Calculated properties

rutile chromium dioxide in P4₂/mnm, No. 136, (001) surface, 7.2 Å film
functional: DFT-PBEsol
net magnetic moment: 0.7 μB/atom

Rb2CrF6 in Fm-3m
functional: LAK
net magnetic moment: 0.2 μB/atom

Fe2CoNi2 in Imm2
functional: DFT-r2SCAN
net magnetic moment: 1.8 μB/atom

InTiF₄ in P4̄3m, No. 215, (110) surface, 7.2 Å film
functional: DFT-PBE
net magnetic moment: 0.2 μB/atom

NiW, (110) film, about 9 Å thick, with Mn for the outermost W
functional: DFT-PBEsol
net magnetic moment: 0.7 μB/atom

bcc iron, (001) surface, 5.7 Å film
functional: DFT (LDA)
net magnetic moment: 2.7 μB/atom

β-manganese monoboride, (001) surface, 6.1 Å film
functional: DFT-r2SCAN
net magnetic moment: 1.2 μB/atom

cesium cobalt trichloride in P6₃/mmc, No. 194
functional: DFT-r2SCAN
net magnetic moment: 0.6 μB/atom

Ta₃Cr₂NbC₆ in Pmm2, No. 25
functional: DFT-PBEsol
remark: doubtful
net magnetic moment: 0.3 μB/atom

beta-cobalt
functional: RPBE
net magnetic moment: 1.6 μB/atom
expt.: saturation moment per atom 1.7 μB (fcc, bulk phase value)

CoAg in P6̄m2, No. 187, (112̄0) surface, 5.4 Å film
functional: DFT-PBE
net magnetic moment: 0.9 μB/atom

Heusler FeCo2Ge in Fm-3m
functional: DFT-PBEsol
net magnetic moment: 1.3 μB/atom
expt.: saturation moment per atom 1.385 μB (full-Heusler)

MnPS3, sheet
functional: DFT-HSE06
remark: not the ground state
net magnetic moment: 1.0 μB/atom

FeNiSn2 in P6/mmm
functional: DFT (LDA)
net magnetic moment: 0.4 μB/atom

Co₂Ni in P3̄m1, No. 164, (0001) surface, 18.0 Å film
functional: DFT-PBEsol
net magnetic moment: 1.3 μB/atom

LiMnVO4 in Cmcm
functional: HSEsol
remark: not the ground state
net magnetic moment: 0.7 μB/atom